Computed values

[PBE0@PBE] trigonal Ge2Sb2Te5, +5.4% shear strain between [11-20] and [0001] (remark: doubtful: the k-points may have missed a band edge, or a crossing of bands): computed Eg^dir = 1.048 eV [measured: unstrained Ge2Sb2Te5 (hexagonal, P-3m1): optical gap = 0.5 eV]
[HSE06@PBE] t-HfO2, -1.5% biaxial strain in the (001) plane, other dimensions held: computed Eg^dir = 6.594 eV [measured: unstrained HfO2 (phase not stated): smallest direct gap = 5.9 eV]
[HSEsol] FeAs2 in Pnnm: computed Eg^dir = 1.390 eV
[PBE+D3(BJ)] Cu2SiP2Cl2 in Fmm2, No. 42: computed Eg^dir = 0.750 eV
[DFT-r2SCAN] lead zirconium titanium oxide Pb3ZrTi2O9 in Pm, No. 6: computed Eg^dir = 2.624 eV
[PBEsol+U] PbTiO3 in R3m: computed Eg^dir = 2.373 eV
[DFT-PBEsol] lead cadmium selenide PbCdSe2 in R-3m, No. 166: computed Eg^dir = 0.664 eV
[HSE06@PBE] tungsten molybdenum oxide WMoO6 in Imma, No. 74, at 4 GPa: computed Eg^dir = 1.818 eV
[HSE06@PBE] GaB3N2As2 in Pmm2, No. 25: computed Eg^dir = 1.077 eV
[DFT-PBE] Sn3PtS7Se in R3m, No. 160, +0.5% uniaxial strain along [0001]: computed Eg^dir = 0.819 eV
[DFT-HSE06] rutile SnO2 in P42/mnm: computed Eg^dir = 2.423 eV [measured: band gap = 3.47 eV (298 K)]
[mBJ] Li2SbBiO6 in R3, No. 146: computed Eg^dir = 3.054 eV
[HSE06@PBE] orthorhombic NaTaO3 in Pnma: computed Eg^dir = 4.399 eV [measured: optical gap = 4.0 eV (at room temperature, from the onset of optical absorption)]
[HSE06@PBE] InAlPAs in P3m1, No. 156, -0.8% biaxial strain in the (0001) plane: computed Eg^dir = 1.298 eV
[r2SCAN0] Li3LaBi2 in P-3m1, +2% biaxial strain in the (0001) plane, other dimensions held: computed Eg^dir = 1.917 eV
[DFT-PBEsol] TiSiO4 in P2, No. 3: computed Eg^dir = 3.629 eV
[rev-vdW-DF2] W4SSe6Te in Cm, No. 8, -0.75% biaxial strain in the (100) plane: computed Eg^dir = 1.181 eV
[DFT-PBEsol] MgIn2GeO6 in P-6m2, No. 187, at 4 GPa: computed Eg^dir = 0.507 eV
[PBE+D4] InAlAsSb in Pmm2, No. 25, +1% biaxial strain in the (001) plane: computed Eg^dir = 0.230 eV
[DFT (LDA)] WMoSe3Te in P3m1, No. 156: computed Eg^dir = 0.965 eV
[PBE0@PBE] magnesium cadmium zinc sulfide MgCdZn2S4 in P3m1, No. 156, +1.5% uniaxial strain along [0001]: computed Eg^dir = 3.413 eV
[DFT-PBEsol] Cd2SnSiO6 in R3, No. 146: computed Eg^dir = 1.679 eV
[HSE06@PBE] Rb2GeS3 in C2/m, No. 12: computed Eg^dir = 3.401 eV
[DFT (LDA)] calcium cadmium zinc oxide Ca2CdZnO4 in Pm, No. 6: computed Eg^dir = 1.467 eV